[AM05+SOC] simple cubic Bi: D(E) averaged from about 0.2 eV below to about 0.2 eV above EF = 0.552 states/eV per atom
[DFT-r2SCAN] TaSi7C4Ge4 (P3m1): calculated E_gap = 0.00 eV
[CHGNet 0.3.0+D3(BJ) (machine-learned potential)] Al2SeS (P-6m2), +2.4% biaxial strain in the (0001) plane: mean atomic volume = 22.3 A^3/atom
[DFT-PBE] Mg₂H₂O₃, isolated sheet, +1.5% biaxial strain in its plane: calculated E_gap = 2.75 eV
[r2SCANh] ordered SnS₀.₅Se₀.₅ (Pmn2₁, orthorhombic), at 2 GPa: calculated E_gap = 1.20 eV
[PBE+U] Mn₆PbO₈ (Fm3̄m, cubic): largest atomic spin magnetic moment = 4.350 μB
[DFT-r2SCAN] ordered In₀.₅Al₀.₅Sb (Amm2, orthorhombic): E_form = 0.02 eV per atom
[DFT-PBE] ordered AlP₀.₇₅As₀.₂₅ (R3m, rhombohedral), -3% uniaxial strain along [1-100]: average Poisson strain = 0.772 %
[DFT-PBE] LuRu₅ (P6/mmm, hexagonal): calculated E_gap = 0.00 eV
[r2SCAN+rVV10] CaSnO₂ (P4mm, tetragonal) (remark: without LO-TO splitting): highest optical phonon frequency at Γ = 492 1/cm
[DFT-PBEsol] InSbPAs (Pmm2, orthorhombic), +1.5% biaxial strain in the (010) plane, other dimensions held (remark: doubtful): ⟨vF⟩ = 6.272 10⁵ m/s
[DFT-r2SCAN] monoclinic LaTaO4 (P21/c), -0.5% uniaxial strain along [010] (remark: doubtful): conduction-band effective mass = 1.00 m_e
[DFT-PBE] layered perovskite Sr₂RuO₄: E_form = -2.24 eV per atom
[DFT-PBEsol] HfW3Si4 (Pmm2): mass per unit volume = 11.52 g/cm3, average nearest-neighbor distance = 2.543 Å, cell parameter a = 3.091 Å, unit-cell parameter b = 7.637 Å, length of lattice vector c = 5.145 Å, average nearest-neighbor distance at the 12-coordinate Hf site = 2.852 Å
[DFT-PBEsol] ordered Hg₀.₅Zn₀.₅S (R3m, rhombohedral): lowest Γ-point phonon frequency excluding acoustic modes (imaginary reported as negative) = 37.76 1/cm
[DFT-PBEsol] ordered Sn₀.₃₇₅Ge₀.₃₇₅Si₀.₂₅ (Pmm2, orthorhombic), +2% uniaxial strain along [010]: E_strain = 3.031 meV atom⁻¹, uniaxial stress σ (positive in tension) = 1.886 GPa
[DFT (LDA)] PbTiO₄ (Cmmm, orthorhombic): E_form = -2.27 eV per atom
[WC] HfMo2N3 (P-3m1): D(E) averaged from about 0.4 eV below to about 0.4 eV above EF = 0.359 states/eV per atom
[DFT-PBEsol] AlBNSb (R3m, rhombohedral), on the lattice of AlBNAs: average nearest-neighbor distance = 1.776 Å, average nearest-neighbor distance at the 3-coordinate Sb site = 2.137 Å
[DFT-PBE] La₃GaBr₃ (Pm3̄m, cubic): D(E) averaged from about 0.2 eV below to about 0.2 eV above EF = 0.308 states/eV per atom
[DFT-PBEsol] PbMoO₅ (Amm2, orthorhombic): mass per unit volume = 6.033 g/cm3, average nearest-neighbor distance = 1.925 Å, cell parameter a = 3.788 Å, unit-cell parameter b = 3.768 Å, length of lattice vector c = 14.78 Å, average nearest-neighbor distance at the 5-coordinate Pb site = 2.171 Å
[optB88-vdW] TiO₂(B), +2.4% biaxial strain in the (010) plane, other dimensions held: calculated Eg^dir = 2.795 eV; vs observed: unstrained TiO2 (anatase, I41/amd): smallest direct gap 3.98 eV (experiment quoted from earlier work)
[DFT-PBEsol] ordered FeS₀.₂₅Te₀.₇₅ (Pmm2, orthorhombic), +2% biaxial strain in the (100) plane (remark: doubtful): D(E) averaged from about 0.2 eV below to about 0.2 eV above EF = 0.765 states/eV per atom, spin polarization P close to the Fermi level = -15.88 %, largest atomic spin magnetic moment = 2.013 μB, E_strain = 2.052 meV atom⁻¹, average in-plane stress (tensile positive) = 0.884 GPa
[DFT-PBEsol] PbZnSeTe (P3m1, trigonal) (remark: doubtful: it includes the strain energy of another functional's geometry): E_form = -0.31 eV per atom